Computed values

Within HSE06+D3, N (space group P42/mnm) is found to have a D_calc of 1.107 g/cm³, a mean distance to the closest neighbouring atom of 1.102 Å, a c of 5.303 Å and a shortest N–X distance (X any atom) of 1.102 Å. Measurements on N2 (face-centred cubic, Pa-3) find a density of 1.026 g/cm³ (single crystal). Nb3Ga2 (space group P4/mbm) was studied in DFT (r2SCAN), where its D_calc equals 8.299 g/cm³, its mean distance to the closest neighbouring atom equals 2.575 Å, its length of lattice vector a equals 6.912 Å, its c equals 3.503 Å and its average Nb-site bond length (first coordination sphere) equals 2.888 Å. Experimentally, Nb3Ga2 (P4/mbm) has a = 6.922, c = 3.5 Å (diffraction).